DFT results

formula & symmetry & system & functional & remark & result & measured \\
\hline
monoclinic HRbSeSi & P2$_{1}$/m & - & r²SCAN+rVV10 & - & density 3.25 g/cm3; formation energy ΔE$_{cp}$ relative to the most competing phases 45 meV atom⁻¹; cohesion energy 3.35 eV/atom & - \\
BaZnO2 & P3121 & - & r²SCAN & - & density 5.80 g/cm3; formation energy ΔE$_{cp}$ relative to the most competing phases -11 meV atom⁻¹; cohesion energy 4.56 eV/atom & - \\
monoclinic F$_{2}$GeO & P2$_{1}$/c & - & r²SCAN+rVV10 & - & formation energy per atom -2.31 eV/atom & - \\
H2N–Si–Si–Cl dimers & - & - & PBE & - & combined strain and steric hindrance energy 0.03 eV per dimer; ionization potential (IP) 4.74 eV & - \\
HO–Si–O–Si(O)–OH surface dimer under −1% strain & - & - & r²SCAN ΔSCF with a full core hole & - & Si 2p core-level shift of the left atom 1.66 eV; Si 2p binding energy shift of the right atom 2.17 eV & - \\
tetragonal Gd$_{2}$PdRu(001) & P4/mmm & - & PET-MAD (on structures that it relaxed, not DFT) & - & dissociative adsorption barrier of gas-phase N$_{2}$ (MLIP, on MLIP-relaxed structures) 0.41 eV; MLIP activation barrier E$_{a}$ for dissociation of adsorbed N$_{2}$ at MLIP-optimized geometries 1.53 eV & - \\
TiAsS & Immm & (011) surface & PBE & - & WF 4.93 eV & - \\
tetragonal O$_{2}$PoY$_{2}$ & I4/mmm & - & a search for surface states (r²SCAN) & - & calculated energy gap at the crystal face 0.99 eV & - \\
orthorhombic ClInO & Pmmn & - & r²SCAN+rVV10 & - & magnetic moment 0.00 μB per atom & - \\
monoclinic InPd$_{2}$Sr$_{2}$(100) & C2/c & - & r²SCAN & - & WF 2.71 eV & - \\
tetragonal P$_{2}$Re$_{2}$Sr(001) & I4/mmm & - & r²SCAN & - & γ$_{surf}$ 0.78 J m⁻² & - \\
tetragonal GaNbTe & P4/nmm & - & r²SCAN & - & calculated band gap 0.00 eV & - \\
FeCoP2 & Pmn21 & - & r²SCAN & - & average volume per atom 11.2 Å³/atom & - \\
tetragonal O$_{4}$SrW & - & - & r²SCAN+rVV10 & - & magnetic moment 0.00 μB per atom & - \\
trigonal Bi$_{2}$Ni & P-3m1 & - & r²SCAN & - & magnetic moment 0.00 μB per atom & - \\
tetragonal EuPt$_{2}$Si$_{2}$(001) & P4/nmm & - & RPBE & - & DFT-RPBE CH$_{3}$ adsorption energy 0.23 eV; ΔE_C (RPBE) 3.54 eV; RPBE adsorption energy of C relative to that of CH$_{3}$ 3.32 eV & - \\
orthorhombic ErGa$_{4}$Ir$_{2}$Sc & Amm2 & - & r²SCAN & - & density 10.52 g/cm3; formation energy ΔE$_{cp}$ relative to the most competing phases 38 meV atom⁻¹; Fermi-level density of states 0.55 per eV per atom & - \\
ScTe & Fm-3m & - & r²SCAN+rVV10 & - & average volume per atom 25.1 Å³/atom & ScTe (P63/mmc): volume 24.71 Å³/atom (293 K, diffraction) \\
tetragonal LaRh$_{2}$Si$_{2}$ & I4/mmm & - & r²SCAN+rVV10 & - & formation energy per atom -1.13 eV/atom & - \\
β-AlH$_{4}$Li & - & - & rev-vdW-DF2 & - & average volume per atom 8.9 Å³/atom & AlH4Li (P21/c): volume 11.47 Å³/atom (diffraction) \\
120 nm-grained copper with Σ5(310) coincidence site lattice boundaries and an addition of 0.14% zirconium & - & - & PBE activation and segregation energies in a Korhonen-type stress, solute and void model & - & base-10 logarithm of the lifetime in hours 6.39 & - \\
tetragonal AgLi$_{3}$Te$_{2}$ & I-42d & - & r²SCAN & - & magnetic moment 0.00 μB per atom & - \\
La2LuScO6 & R3 & - & r²SCAN & - & density 6.61 g/cm3; formation energy ΔE$_{cp}$ relative to the most competing phases 111 meV atom⁻¹; cohesion energy 7.02 eV/atom & - \\
10^17.5 cm⁻³ Cu-doped ZnTe from growth at 320 °C and anion share 1 & - & - & VASP (PBEsol) & an upper limit & log₁₀ of the charge carried by compensating defects in e per cm³ 12 & - \\
monoclinic CuHRb$_{2}$S$_{2}$(10-1) & P2$_{1}$/m & - & r²SCAN+rVV10 & - & γ$_{surf}$ 0.28 J m⁻² & - \\
hexagonal AsBeRb(11-22) & P6$_{3}$/mmc & - & r²SCAN+rVV10 & - & γ$_{surf}$ 0.56 J m⁻² & - \\
orthorhombic InO$_{4}$Sb & P2$_{1}$2$_{1}$2 & - & optB86b-vdW & - & formation energy per atom -1.59 eV/atom & - \\
trigonal CsCu$_{2}$LaSb$_{2}$(0001) & P-3m1 & - & r²SCAN & - & γ$_{surf}$ 0.36 J m⁻² & - \\
monoclinic ordered K$_{0.4}$Na$_{0.6}$N$_{3}$ & C2/m & - & r²SCAN+rVV10 & - & magnetic moment 0.00 μB per atom & - \\
orthorhombic BeCN$_{2}$ & Pbcm & - & r²SCAN+rVV10 & - & density 2.30 g/cm3; formation energy ΔE$_{cp}$ relative to the most competing phases 20 meV atom⁻¹; cohesion energy 5.92 eV/atom & - \\
tetragonal PPd$_{4}$(111) & P-42$_{1}$c & - & r²SCAN & - & γ$_{surf}$ 1.49 J m⁻² & - \\
10^19.3 cm⁻³ Zn-doped GaSb from growth at 500 °C and anion share 0.55 & - & - & our DFT code (r²SCAN) & in holes, at the solubility limit & base-10 logarithm of the doping limit per cm³ 20.62 & - \\